Computed values

perovskite TiFeO3 (space group Pnma), +1% biaxial strain in the (100) plane by SevenNet-l3i5 (machine-learned potential) (remark: not the ground state) -> volume 10.5 Å^3/atom [experiment: unstrained TiFeO3 (R-3): volume 10.53 Å³/atom (diffraction)]
RbBaCrO3 (space group Cmce) by PBE+U -> volume 19.3 Å^3/atom
ZrWC2 (space group R-3m) by DFT (PBEsol) -> volume 11.3 Å^3/atom
TaNbC2 (space group P-6m2), -2.4% biaxial strain in the (0001) plane by DFT-LDA -> volume 10.7 Å^3/atom
TiTaAl6 (space group Cmmm), -1.5% biaxial strain in the (001) plane by DFT-LDA -> volume 14.8 Å^3/atom
ZrO2 (space group P42/nmc), +3.6% biaxial strain in the (001) plane by DFT (PBE) -> volume 12.2 Å^3/atom [experiment: unstrained ZrO2 (P42/nmc): volume 11.16 Å³/atom (diffraction)]
cubic KBH4 (space group F-43m), -1% uniaxial strain along [110] by WC -> volume 11.6 Å^3/atom [experiment: unstrained KBH4 (P42/nmc): volume 12.01 Å³/atom (diffraction)]
Hf2ZrGeO8 (space group Amm2) by SevenNet-0 (machine-learned potential) -> volume 11.4 Å^3/atom
Ti2HfMoC4 (space group P2/m) by DFT (r2SCAN) -> volume 10.7 Å^3/atom
ordered In0.5Ga0.5As0.5Sb0.5 (space group Pmm2), at 4.5 GPa by DFT (PBE) -> volume 27.5 Å^3/atom
GaNbO4 (space group Pmc2_1) by DFT (PBEsol) -> volume 16.0 Å^3/atom [experiment: GaNbO4 (C2): volume 12.59 Å³/atom (diffraction)]
PbSiP2 (space group R3m) by DFT-LDA -> volume 25.3 Å^3/atom
TiNbCN (space group P4/mmm) by SevenNet-l3i5 (machine-learned potential) -> volume 10.7 Å^3/atom
Sc2AlN3 (space group P-3m1) by optB86b-vdW -> volume 10.4 Å^3/atom
SnHfSiO6 (space group P2), -2% biaxial strain in the (001) plane by DFT (PBEsol) -> volume 19.5 Å^3/atom
PbZnSeTe (space group Fmmm) by PET-OMat-S (machine-learned potential) -> volume 29.8 Å^3/atom